Computed values

## SnO2 (P6_222)
rigid-ion Morse (force field) results
volume: 24.0 Å³/atom
observed: SnO2 (P42/mnm): volume = 11.91 Å³/atom (diffraction)

## hexagonal La2O2S
PBE results
volume: 20.0 Å³/atom
observed: volume = 19.70 Å³/atom (diffraction)

## B2 RhAl
optB86b-vdW results
volume: 13.3 Å³/atom

## Zr2HfGeO8 (I-4)
PBEsol results
volume: 10.8 Å³/atom

## Li4TaNb3O12 (R3)
PBEsol results
volume: 10.5 Å³/atom

## In2TeSe (R3m)
PBE+D3(BJ) results
volume: 31.9 Å³/atom

## CdGePAs (R3m)
PET-OMAD-S (machine-learned potential) results
volume: 24.2 Å³/atom

## Cs3SbAsI9 (P3m1)
PBE results
volume: 47.5 Å³/atom

## Ti2FeNi3O8 (C2/m)
CHGNet 0.3.0 (machine-learned potential) results
volume: 11.0 Å³/atom

## In4AsP2N (P-42m)
LDA results
volume: 22.8 Å³/atom

## BaCaHfSnO6 (I-4)
PBEsol results
volume: 13.5 Å³/atom

## Pb4Ga2NbVO12 (I4/mmm)
PBEsol results
volume: 12.0 Å³/atom